According to optB88-vdW, CrCo2Al in Fm-3m (-1% biaxial strain in the (001) plane) has a volume of 11.4 Å3/atom. At the PET-MAD-S 1.6 (machine-learned potential) level, KHSe in Ama2 (remark: doubtful: it relaxed to a cell whose proportions differ from the given one's by over 8%) shows a volume of 34.7 Å3/atom. At the DFT-HSE06 level, HfRuIrAl in F-43m (+1% uniaxial strain along [111]) shows a volume of 15.1 Å3/atom. At the DFT-PBEsol level, IrPtCu2 in P4mm shows a volume of 13.0 Å3/atom. According to DFT-PBEsol, NaInSiF6 in P312 has a volume of 16.2 Å3/atom. According to r²SCAN+D3(BJ)-ATM, CaMg2CdO4 in Cmmm has a volume of 11.6 Å3/atom. According to PET-OMAD-S+D3(BJ) (machine-learned potential), Te2Se in R3m (-2.4% biaxial strain in the (0001) plane) has a volume of 26.3 Å3/atom. According to HISS, Ra2SrCaBr8 in C2/m (+3% uniaxial strain along [010]) has a volume of 36.4 Å3/atom. According to r²SCAN+SOC, BaCaMo4O8 in Amm2 (+1.2% uniaxial strain along [001]) has a volume of 11.9 Å3/atom. At the BEEF-vdW level, W3TiC4 in Pmm2 shows a volume of 10.6 Å3/atom. According to SevenNet-l3i5 (machine-learned potential), LaAgMo2O8 in I-4 (+3% biaxial strain in the (001) plane) has a volume of 15.0 Å3/atom. According to DFT-HSE06, CuAlSSe in I212121 has a volume of 20.2 Å3/atom. According to DFT-PBEsol, Zr2ScFe3Pt6 in C2/m has a volume of 15.0 Å3/atom. At the r²SCAN+rVV10 level, SnIn2S2Te2 in R3m shows a volume of 26.9 Å3/atom. At the DFT-PBEsol level, MgLuAlO4 in Imma (-1% uniaxial strain along [010]) shows a volume of 11.4 Å3/atom. According to optB88-vdW, GeIBr2 in C2/m has a volume of 38.2 Å3/atom. According to PET-MAD-S 1.6 (machine-learned potential), SrInS2Cl in C2/m has a volume of 28.1 Å3/atom. According to BLYP, MgYIr2In2 in P-3m1 has a volume of 21.3 Å3/atom. At the DFT-PBEsol level, HgMg3S4 in P-4m2 shows a volume of 23.2 Å3/atom. According to SCAN+rVV10, CaF2-type cobalt disilicide (-1% biaxial strain in the (111) plane) has a volume of 12.2 Å3/atom. Measurements on unstrained CoSi2 (Fm-3m) find a volume of 12.87 Å³/atom (diffraction). At the DFT-PBEsol level, KLi3TiS4 in P-43m shows a volume of 24.8 Å3/atom. According to DFT-PBEsol, In4PAsSb2 in R3m has a volume of 30.6 Å3/atom. At the DFT-PBEsol level, Nb4Rh4Sn3Sb in P-43m (-0.5% biaxial strain in the (111) plane) shows a volume of 19.1 Å3/atom. At the DFT-HSE06 level, FeCoNi2 in P4/mmm (+2% biaxial strain in the (001) plane) shows a volume of 11.6 Å3/atom.